First-principles data

- Y$_{3}$In$_{4}$AlN$_{8}$ in C222: SevenNet-l3i5+D3(BJ) (machine-learned potential) volume per atom 13 A^3/atom
- Sb$_{2}$SeTe$_{2}$ in R3m: PBE+D3(BJ) volume per atom 29 A^3/atom; vs observed: Sb2SeTe2 (R-3m): volume = 30.32 Å³/atom (302 K, diffraction)
- GaAlAs$_{2}$ in C2: PET-OMat-S (machine-learned potential) volume per atom 24 A^3/atom
- In$_{6}$Al$_{2}$P$_{6}$SbAs in Cm: BLYP+D3(BJ) volume per atom 26 A^3/atom
- SrNi$_{2}$As$_{2}$ in I4/mmm: PBEsol volume per atom 17 A^3/atom
- HfSnGeSiO$_{8}$ in Imm2: MACE-MPA-0 (machine-learned potential) volume per atom 11 A^3/atom
- Sr$_{2}$HfSnO$_{6}$ in I4/m: SevenNet-l3i5 (machine-learned potential) volume per atom 14 A^3/atom
- Be$_{2}$MnCo in Fm$\bar{3}$m: MACE-MPA-0 (machine-learned potential) volume per atom 9 A^3/atom
- BaSrHfTiO$_{6}$ in I$\bar{4}$: PBE volume per atom 14 A^3/atom
- Bi$_{2}$O$_{2}$Se in I4/mmm: SevenNet-0+D3(BJ) (machine-learned potential) volume per atom 18 A^3/atom; vs observed: volume = 18.49 Å³/atom (diffraction)
- γ-TaNO: PBEsol volume per atom 13 A^3/atom; vs observed: volume = 13.51 Å³/atom (diffraction)
- tetragonal BaO2 in I4/mmm: MACE-MPA-0 (machine-learned potential) volume per atom 17 A^3/atom; vs observed: volume = 16.52 Å³/atom (diffraction)
- 3R-MoS2 in R3m: r2SCAN+D3(BJ) volume per atom 18 A^3/atom; vs observed: volume = 17.61 Å³/atom (diffraction)
- Ga$_{4}$AlSb$_{5}$ in Imm2: PET-OMat-S (machine-learned potential) volume per atom 30 A^3/atom
- Al$_{4}$AsP$_{3}$O$_{16}$ in I$\bar{4}$: PBEsol volume per atom 16 A^3/atom
- In$_{5}$GaSb$_{2}$As$_{4}$ in Pm: PBE volume per atom 31 A^3/atom
- HfZrSi2S2 in Imma: PET-MAD-S 1.6+D3(BJ) (machine-learned potential) volume per atom 17 A^3/atom
- La$_{2}$Zr$_{2}$O$_{7}$ in Fd$\bar{3}$m: SevenNet-l3i5 (machine-learned potential) volume per atom 15 A^3/atom; vs observed: volume = 14.35 Å³/atom (diffraction)
- Si5C4Sn in P1: PET-OMat-S (machine-learned potential) volume per atom 13 A^3/atom
- tetragonal rutile VO$_{2}$: PBEsol volume per atom 10 A^3/atom; vs observed: volume = 9.77 Å³/atom (diffraction)
- Sr$_{2}$HfTiO$_{6}$ in I4/m: MACE-MPA-0 (machine-learned potential) volume per atom 13 A^3/atom
- In$_{4}$GaSb$_{2}$As$_{3}$ in Cm: MACE-MPA-0+D3(BJ) (machine-learned potential) volume per atom 30 A^3/atom
- B2 CsCl: PBE+D3(BJ) volume per atom 36 A^3/atom; vs observed: volume = 35.04 Å³/atom (diffraction)
- ScAlIn$_{2}$O$_{6}$ in R3: SevenNet-l3i5 (machine-learned potential) volume per atom 12 A^3/atom